DFT results

NiSi (Pmmn, #59), under an applied pressure of 12 GPa; DFT (PBE); atomic volume 11.0 Å³/atom; vs experiment: NiSi (Pnma) at ambient pressure: volume = 12.09 Å³/atom (diffraction)
InGaAl₂O₆ (R3, #146), under an applied pressure of 2 GPa; PET-OMat-S (machine-learned potential); atomic volume 10.0 Å³/atom
Ba3SnTi2O9 (Amm2); rigid-ion Morse (force field) (remark: doubtful); atomic volume 13.2 Å³/atom
PtCrO₂ (R3̄m, #166); PET-OMat-S (machine-learned potential) (remark: not the ground state); atomic volume 11.7 Å³/atom
YHfRu2 (P4/mmm); MACE-MPA-0 (machine-learned potential); atomic volume 18.5 Å³/atom
Zr₂TiNiSi₄ (Pm, #6); PET-OMAD-S (machine-learned potential); atomic volume 15.6 Å³/atom
In₂PbHfO₄ (P3̄m1, #164); DFT (PBEsol); atomic volume 20.4 Å³/atom
PbBiInTe₄ (I4̄m2, #119); GFN1-xTB (tight binding); atomic volume 30.7 Å³/atom